First-principles data

- Sr6AlInO2 (Fm-3m): DFT (r2SCAN) lattice constant a 10.38 Å, density 4.156 g/cm³, mean distance to the nearest neighbour 2.810 Å, shortest distance from O to its first shell of neighbours 2.595 Å, longest distance from O to its first shell of neighbours 2.595 Å
- Mn3Co2Ni7 (Pmmm), -2.25% uniaxial strain along [100]: DFT-PBEsol lattice constant a 3.388 Å, lattice constant b 3.534 Å, lattice constant c 10.61 Å, density 9.067 g/cm³, mean distance to the nearest neighbour 2.443 Å, shortest distance from Co to its first shell of neighbours 2.434 Å
- Zr5Al3 (I4/mcm), -1.5% uniaxial strain along [001]: DFT (r2SCAN) lattice constant a 11.10 Å, lattice constant c 5.309 Å, density 5.455 g/cm³, mean distance to the nearest neighbour 2.834 Å, shortest distance from Al to its first shell of neighbours 2.654 Å, longest distance from Al to its first shell of neighbours 3.106 Å [observed: unstrained Zr5Al3 (I4/mcm): a = 11.049, c = 5.396 Å; unstrained Zr5Al3 (phase not stated): density = 5.392 g/cm³ (X-ray density)]
- SrTi3O7 (P21/m), -1% uniaxial strain along [100]: DFT (r2SCAN) lattice constant a 6.577 Å, lattice constant b 3.823 Å, lattice constant c 10.76 Å, density 4.253 g/cm³, mean distance to the nearest neighbour 1.904 Å, shortest distance from O to its first shell of neighbours 1.770 Å
- HgGaCl4 (P-1), at 4 GPa: HSE06+D3 lattice constant a 6.122 Å, lattice constant b 6.057 Å, lattice constant c 8.895 Å, density 4.884 g/cm³, mean distance to the nearest neighbour 2.222 Å, shortest distance from Ga to its first shell of neighbours 2.141 Å
- La6BiSbO6 (Cm): DFT (r2SCAN) lattice constant a 13.90 Å, lattice constant b 4.143 Å, lattice constant c 12.38 Å, density 6.696 g/cm³, mean distance to the nearest neighbour 2.500 Å, β of the conventional cell 118.7 °
- HfNiSi3 (P2/m), -0.8% biaxial strain in the (100) plane: DFT (r2SCAN) lattice constant a 3.895 Å, lattice constant b 3.737 Å, lattice constant c 10.17 Å, density 7.344 g/cm³, mean distance to the nearest neighbour 2.303 Å, shortest distance from Ni to its first shell of neighbours 2.135 Å
- Ti4GaSn (P-6m2): DFT (r2SCAN) lattice constant a 4.625 Å, lattice constant c 5.554 Å, density 6.130 g/cm³, mean distance to the nearest neighbour 2.692 Å, shortest distance from Sn to its first shell of neighbours 2.670 Å, longest distance from Sn to its first shell of neighbours 3.020 Å
- TiPd2Ag4 (C2/m), at 20 GPa: DFT (r2SCAN) lattice constant a 9.029 Å, lattice constant b 3.699 Å, lattice constant c 6.148 Å, density 11.26 g/cm³, mean distance to the nearest neighbour 2.647 Å, shortest distance from Ti to its first shell of neighbours 2.615 Å
- BaSbH (P1): DFT-PBEsol lattice constant a 5.364 Å, lattice constant b 5.447 Å, lattice constant c 6.540 Å, density 5.192 g/cm³, mean distance to the nearest neighbour 2.135 Å, shortest distance from Sb to its first shell of neighbours 2.690 Å
- InSeO3F (P-1): DFT-PBEsol lattice constant a 4.172 Å, lattice constant b 6.249 Å, lattice constant c 6.581 Å, density 5.143 g/cm³, mean distance to the nearest neighbour 1.853 Å
- ReSTe (F-43m), +1% biaxial strain in the (111) plane: DFT (r2SCAN) lattice constant a 10.18 Å, density 8.701 g/cm³, mean distance to the nearest neighbour 2.497 Å, shortest distance from Re to its first shell of neighbours 2.331 Å, longest distance from Re to its first shell of neighbours 2.333 Å, strain normal to the (111) plane -0.557 % [observed: unstrained ReSTe (F-43m): a = 10.044 Å (296 K, diffraction)]
- Ba2IrPtSe6 (Fm-3m): DFT (r2SCAN) lattice constant a 10.10 Å, density 7.328 g/cm³, mean distance to the nearest neighbour 2.727 Å, shortest distance from Pt to its first shell of neighbours 2.534 Å, longest distance from Pt to its first shell of neighbours 2.534 Å
- Fe5PtCoNi3 (P4mm), +0.8% biaxial strain in the (001) plane: DFT-PBEsol lattice constant a 2.578 Å, lattice constant c 17.23 Å, density 10.29 g/cm³, mean distance to the nearest neighbour 2.478 Å, shortest distance from Fe to its first shell of neighbours 2.431 Å, longest distance from Fe to its first shell of neighbours 2.658 Å
- Ag2GeSSe2 (Cmc21), -2.4% biaxial strain in the (001) plane: hybrid DFT (HSE06) lattice constant a 12.15 Å, lattice constant b 7.071 Å, lattice constant c 6.713 Å, density 5.507 g/cm³, mean distance to the nearest neighbour 2.376 Å, shortest distance from Ag to its first shell of neighbours 2.550 Å
- ScC3O6H3 (R3m): DFT (r2SCAN) lattice constant a 10.03 Å, lattice constant c 3.851 Å, density 2.672 g/cm³, mean distance to the nearest neighbour 1.258 Å
- C2H6Se6 (P21/c), -1.5% uniaxial strain along [010]: HSE06+D3 lattice constant a 9.433 Å, lattice constant b 4.270 Å, lattice constant c 15.41 Å, density 2.916 g/cm³, mean distance to the nearest neighbour 1.517 Å, shortest distance from C to its first shell of neighbours 1.463 Å
- Cd2HgZnS4 (Pm): DFT (r2SCAN) lattice constant a 6.675 Å, lattice constant b 4.064 Å, lattice constant c 7.086 Å, density 5.348 g/cm³, mean distance to the nearest neighbour 2.446 Å, β of the conventional cell 90.04 °
- CuGeO3 (P21/c): DFT (r2SCAN) lattice constant a 4.873 Å, lattice constant b 6.733 Å, lattice constant c 6.302 Å, density 5.931 g/cm³, mean distance to the nearest neighbour 1.838 Å, β of the conventional cell 94.11 ° [observed: CuGeO3 (Pmma): density = 5.1 g/cm³ (300 K)]
- Mg2HgZnSe3S (Cm), at 3 GPa: hybrid DFT (HSE06) lattice constant a 8.200 Å, lattice constant b 8.230 Å, lattice constant c 7.010 Å, density 5.036 g/cm³, mean distance to the nearest neighbour 2.418 Å, shortest distance from Se to its first shell of neighbours 2.433 Å
- C5H5Br5 (P21/c), at 4 GPa: r2SCAN+D3(BJ) lattice constant a 9.952 Å, lattice constant b 7.910 Å, lattice constant c 10.57 Å, density 3.773 g/cm³, mean distance to the nearest neighbour 1.372 Å, shortest distance from C to its first shell of neighbours 1.082 Å [observed: C5H5Br5 (P21/c): a = 10.635, b = 8.46, c = 11.203 Å (single crystal, 150 K, single-crystal X-ray diffraction, on the paper's own axes)]
- vacancy-ordered double perovskite Cs2SnCl6 (Fm-3m): DFT-PBEsol lattice constant a 10.33 Å, density 3.603 g/cm³, mean distance to the nearest neighbour 2.716 Å [observed: a = 10.35 Å (K2PtCl6 type)]
- ZrNbSiGe (Pmmm), -1% biaxial strain in the (100) plane: DFT (r2SCAN) lattice constant a 3.796 Å, lattice constant b 3.785 Å, lattice constant c 4.805 Å, density 6.850 g/cm³, mean distance to the nearest neighbour 2.681 Å, shortest distance from Si to its first shell of neighbours 2.681 Å
- CoNiCu3 (Imm2): DFT-PBEsol lattice constant a 2.456 Å, lattice constant b 3.605 Å, lattice constant c 12.37 Å, density 9.350 g/cm³, mean distance to the nearest neighbour 2.441 Å, shortest distance from Co to its first shell of neighbours 2.418 Å
- Fe4NiAl5 (P4/mmm): DFT-PBEsol lattice constant a 2.856 Å, lattice constant c 14.14 Å, density 6.001 g/cm³, mean distance to the nearest neighbour 2.456 Å
- CdSnSTe (P21/m): DFT-PBEsol lattice constant a 7.127 Å, lattice constant b 4.151 Å, lattice constant c 7.203 Å, density 6.462 g/cm³, mean distance to the nearest neighbour 2.826 Å
- ThCr2Ge2 (I4/mmm), at 2.5 GPa: DFT-PBEsol lattice constant a 4.065 Å, lattice constant c 10.54 Å, density 9.174 g/cm³, mean distance to the nearest neighbour 2.591 Å, shortest distance from Cr to its first shell of neighbours 2.454 Å, longest distance from Cr to its first shell of neighbours 2.454 Å [observed: ThCr2Ge2 (ThCr2Si2 type, I4/mmm) at ambient pressure: a = 4.11, c = 10.83 Å]
- Sc3C2 (P-3m1): DFT (r2SCAN) lattice constant a 3.366 Å, lattice constant c 8.483 Å, density 3.170 g/cm³, mean distance to the nearest neighbour 2.242 Å
- B19 MoRh, +2% biaxial strain in the (100) plane: DFT (r2SCAN) lattice constant a 4.348 Å, lattice constant b 2.793 Å, lattice constant c 4.913 Å, density 11.07 g/cm³, mean distance to the nearest neighbour 2.694 Å, shortest distance from Mo to its first shell of neighbours 2.694 Å
- Pt3Cu2 (R-3m), at 10 GPa: DFT (r2SCAN) lattice constant a 2.689 Å, lattice constant c 32.15 Å, density 17.63 g/cm³, mean distance to the nearest neighbour 2.593 Å, shortest distance from Cu to its first shell of neighbours 2.590 Å, longest distance from Cu to its first shell of neighbours 2.689 Å
- MgPd3Cu2 (P-3m1): DFT (r2SCAN) lattice constant a 4.279 Å, lattice constant c 5.248 Å, density 9.393 g/cm³, mean distance to the nearest neighbour 2.594 Å, shortest distance from Cu to its first shell of neighbours 2.580 Å, longest distance from Cu to its first shell of neighbours 2.668 Å
- Nb3HfO8 (Pmmm), -2% uniaxial strain along [100]: DFT (r2SCAN) lattice constant a 2.960 Å, lattice constant b 6.906 Å, lattice constant c 6.990 Å, density 6.800 g/cm³, mean distance to the nearest neighbour 2.028 Å, shortest distance from Hf to its first shell of neighbours 2.046 Å